Calculated properties

Q: What does GGA-PBE give for the C49 TiSi<sub>2</sub>(001) surface (Cmcm) (slab thickness = 8.9 Å)?
A: The mean nearest-neighbor separation is 2.482 Å, the extent of the slab's atomic coordinates along the surface normal is 7.407 Å and the minimum nearest-neighbour distance is 2.373 Å.

Q: What does GGA-PBEsol give for the B4 Fe2 Mo1(001) surface (Immm) (slab thickness = 6.3 Å)?
A: The average DOS within approximately ±0.2 eV of the Fermi level is 0.569 states/eV per atom, the degree of spin polarisation around E<sub>F</sub> is -25.58 % and the maximum spin magnetic moment on a single atom is 1.575 μ_B.

Q: What does GGA-PBEsol give for As substituting for P (4-fold site) in BaPd2P2 (Fmmm) (1 in 12)?
A: The substitution energy is 0.15 eV.

Q: What does DFT-LDA give for a neutral H interstitial in beta-MoSi2 (P6222) (27-atom cell, Si-rich) (remark: doubtful: it includes the strain energy of another functional's geometry)?
A: The E<sub>f</sub> is 1.49 eV.

Task: estimate the PET-OMAD-S+D3(BJ) (machine-learned potential) result for a sheet of Ga1 S3 Sc1 (P3m1) (1-layer slab).
Answer: energy of cleavage 0.67 J m-2

Task: estimate the GGA-PBEsol result for Ag2MgGeTeS3 (Cc).
Answer: cell volume per atom 23.4 Å³/atom

Q: What does GGA-PBE give for a Ge<sub>P</sub> center (site 2 of 3) in As1 Nb3 P2 (C2) (1 out of 12)?
A: The computed energy gap between occupied and unoccupied states is 0.000 eV.

Measurements on CdO (Fm-3m) find a mean surface energy of 0.5 J/m² (rough surface enthalpy from heat of dissolution of powder, heat of solution calorimetry).
Q: What does optB86b-vdW give for the rock-salt CdO(001) surface (slab thickness = 9.6 Å) (remark: doubtful: it includes the strain energy of another functional's geometry)?
A: The surface energy γ is 0.88 J m-2.

Task: estimate the PBE+D3(BJ) result for Bi4 Cl4 S1 Se3 (Pm) (remark: doubtful: the cell and its end members may not have kept one structure).
Answer: mixing energy relative to BiSCl and BiSeCl in the Pnma structure 3.694 meV/atom

Task: estimate the SevenNet-0 (machine-learned potential) result for Al1 Bi1 O6 Sc2 (R3).
Answer: cell volume per atom 12.1 Å³/atom

Task: estimate the vdW-DF-cx result for a neutral V<sub>Si</sub> center (next to 1 Co, 3 Ni and 1 Si) in Co1 Hf1 Ni1 Si2 (C2/m) (30 atoms per supercell).
Answer: average DOS within approximately ±0.4 eV of the Fermi level 0.642 states/eV per atom

Q: What does GGA-PBE give for the Ni1 Sn2 Zn1(10-10) surface (P-3m1) (slab thickness = 10.8 Å) (remark: doubtful: it includes the strain energy of another functional's geometry)?
A: The surface energy γ is 0.74 J m-2.

Task: estimate the r²SCAN result for a sheet of Mo1 S1 Te1 (R3m) (2-layer stack) (remark: doubtful).
Answer: E<sub>vac</sub> − E<sub>CBM</sub> 3.28 eV

Q: What does r²SCAN give for a neutral Os vacancy in OsPt4 (R-3m) (35-atom cell, Pt-rich)?
A: The E<sub>f</sub> is 1.06 eV.

Q: What does PET-MAD-S 1.6 (machine-learned potential) give for Al1 As6 In4 Sc1 (P3m1)?
A: The G<sub>Hill</sub> is 19.29 GPa, the Young's modulus E in the Hill approximation is 52.19 GPa, the elastic constant C<sub>11</sub> is 91.49 GPa, the elastic constant C<sub>12</sub> is 43.94 GPa, the elastic constant C<sub>13</sub> is 38.13 GPa and the elastic constant C<sub>33</sub> is 108.1 GPa.

Task: estimate the PBE+D3 result for a neutral S vacancy in a sheet of Al2SeS (36-atom cell, from the pure elements) (remark: doubtful: it includes the strain energy of another functional's geometry).
Answer: E<sub>f</sub> 3.72 eV

Task: estimate the PET-MAD-S 1.6 (machine-learned potential) result for a neutral B<sub>As</sub> center (site 5 of 6) in As3 B2 Ga1 (P3m1) (36-site supercell, all Δμ = 0 relative to the elemental phases).
Answer: E<sub>f</sub> 2.69 eV

Experimentally, bulk InS (orthorhombic, Pnnm) has a smallest direct gap of 2.58 eV (single crystal, 10 K, optical absorption).
Q: What does GGA-PBEsol give for a sheet of InS (P63/mmc) (2 layers)?
A: The computed minimum direct energy gap is 1.372 eV.

Task: estimate the r²SCAN result for a sheet of B1 N1.
Answer: average two-dimensional elastic modulus E<sub>2D</sub> 290.7 N/m

Q: What does GGA-PBE give for Ge2 La1 Sc1 Si2 (P2)?
A: The mean separation ⟨d⟩ between lanthanum and its 12 closest neighbors is 3.187 Å and the mean separation ⟨d⟩ between scandium and its 12 closest neighbors is 3.173 Å.

Task: estimate the GGA-PBE result for a Fe<sub>Pt</sub> center (next to 6 Te) in Pt1 Se1 Te1 (P-3m1) (1 out of 8).
Answer: a-axis length 3.911 Å, c-axis length 10.57 Å, average of the 6 shortest interatomic distances from the doping site 2.564 Å and lattice volume change on a per-atom basis -0.995 %

Task: estimate the r²SCAN result for a neutral Ni vacancy (site 1 of 3) in Fe3CoNi8 (Cmmm) (24-atom cell, from the pure elements) (remark: doubtful: it includes the strain energy of another functional's geometry).
Answer: E<sub>f</sub> 2.07 eV

Task: estimate the DFT-LDA result for WGeSi (Cm).
Answer: average DOS within approximately ±0.4 eV of the Fermi level 0.199 states/eV per atom

Measurements on Mn1 Na1 O2 (P-1) find an ordered moment of 2.92 μB (for Mn, neutron powder diffraction).
Q: What does GGA-PBE give for Mn1 Na1 O2 (P-1)?
A: The maximum spin magnetic moment on a single atom is 3.724 μ_B.